Within r²SCAN, BaCaScTiO6 (F-43m, cubic) is found to have a formation energy from the elements of -3.19 eV atom⁻¹.
Within GGA-PBEsol, PbCd6S3Se4 (R3m) is found to have a cell volume per atom of 22.0 Å3/atom.
Within SevenNet-l3i5 (machine-learned potential), Fe7Co (Fm-3m, cubic) is found to have a cell volume per atom of 11.6 Å3/atom.
Within r²SCAN+D3(BJ), BiSeBr (P63mc) is found to have a bulk modulus B of 23 GPa.
As measured, ZnSe (F-43m) has a volume of 22.55 Å³/atom (diffraction). Within r²SCAN-L, zinc-blende ZnSe (initial space group R3m) is found to have a cell volume per atom of 22.9 Å3/atom.
Within HSE06, AlYMg2 (Fm-3m, cubic) is found to have a cell volume per atom of 21.9 Å3/atom.
Within r²SCAN, Cr3Co4 (I4/mmm, tetragonal) is found to have a net spin moment of 1.44 μ_B/atom.
Within MACE-MPA-0 (machine-learned potential), ordered Sn0.5Si6.5C (P-42m, tetragonal) (remark: without LO-TO splitting) is found to have a highest Γ-point phonon frequency of 498 1/cm.